{"formula": "MgZnO2", "sg": "Pmc21", "case": "+1% uniaxial strain along [100]", "xc": "DFT-PBEsol", "energy relative to the unstrained cell [meV/atom]": 0.458, "uniaxial stress, positive in tension [GPa]": 1.195}
{"formula": "delafossite AgAlO2", "sg": "R-3m", "xc": "DFT-PBE", "volume [Å³ per atom]": 11.4, "experiment": "AgAlO2 (P63/mmc): volume = 11.09 Å³/atom (diffraction)"}
{"formula": "PtPd2NiSi4", "sg": "Pm", "xc": "MACE-MPA-0 (machine-learned potential)", "volume [Å³ per atom]": 14.2}
{"formula": "trigonal Hf2TiN3", "sg": "P-3m1, #164", "case": "-4.5% biaxial strain in the (0001) plane, other dimensions held", "xc": "WC", "density of states within about 0.2 eV of the Fermi level [states/eV per atom]": 0.296}